First-principles data

Calculations on the (015) surface of BaNd2CoO5 (space group Immm) with DFT-r2SCAN (remark: may be polar) yield a surface energy of 1.16 J/m². With r²SCAN+rVV10, we obtain for Ag8Cd4PdGe3Te12Se4(001) (space group Cm) (remark: perhaps lowered by a distortion) a surface energy of 0.37 J/m². Calculations on YZr5N6 (space group C2/m) with DFT-r2SCAN yield a volume of 12.4 Å³ per atom. With r²SCAN+rVV10, we obtain for K2CaPbO4 (space group P2/m) a volume of 15.5 Å³ per atom. With DFT-HSE06, we obtain for AsSe2 (space group C2/m) a calculated band gap of 1.08 eV. Calculations on CuBe (space group Pm-3m) with r²SCAN+rVV10 yield a net magnetic moment of 0.00 μB per atom. With DFT-r2SCAN, we obtain for Ru15InB24 (space group P3m1) a density of 8.22 g/cm³, an energy above competing phases of 111 meV/atom, a cohesive energy of 6.36 eV/atom and a states at Fermi level of 0.19 per eV per atom. With RPBE, we obtain for Ag2HgSnTe2Se2(100) (space group C2) (remark: relaxed again to a volume 11% larger than its try's) an adsorption energy of H by RPBE of 0.62 eV. Calculations on the (110) surface plane of high-temperature clinoenstatite (MgSiO3) (space group C2/c) with DFT-r2SCAN yield a surface energy of 1.05 J/m². With DFT-r2SCAN, we obtain for La3InGe (space group Fmm2) a calculated band gap of 0.00 eV. Calculations on the (11-21) surface of LaRh3Ga2 (space group P6/mmm) with DFT-r2SCAN yield a work function of 4.08 eV. With DFT-HSE06, we obtain for Na2HgSnS4 (space group I-4) a calculated band gap of 2.57 eV. Calculations on Zr4SiC3(10-12) (space group P63/mmc) with DFT-r2SCAN yield a surface energy of 2.30 J/m². With DFT-r2SCAN, we obtain for LaCo2Ge2 (space group I4/mmm) a volume of 17.4 Å³ per atom. With r²SCAN+U, we obtain for rocksalt MnO (space group Fm-3m) a volume of 10.9 Å³ per atom. Experiment gives it a volume of 10.97 Å³/atom (diffraction). With DFT-r2SCAN, we obtain for Pd5InP(111) (space group P4/mmm) a surface energy of 1.48 J/m².